Computed values

formula	symmetry	case	theory	remark	result	experimental value
Al₉BaMn₂	P6/mmm	Sn_Al defect (2-fold site), 5.56% Sn	DFT-PBEsol	-	electronic density of states near the Fermi level (within about 0.4 eV) 0.488 states/eV per atom; spin polarization ratio near the Fermi energy -30.71 %; total magnetic moment per cell 5.436 μB; maximum atom-resolved spin moment 1.308 μB	-
Cu₂Yb	I4₁/amd	-	MACE-MPA-0 (machine-learned potential)	doubtful	average volume per atom 16.6 Å^3/atom	Cu2Yb (Imma): volume = 18.22 Å³/atom (diffraction)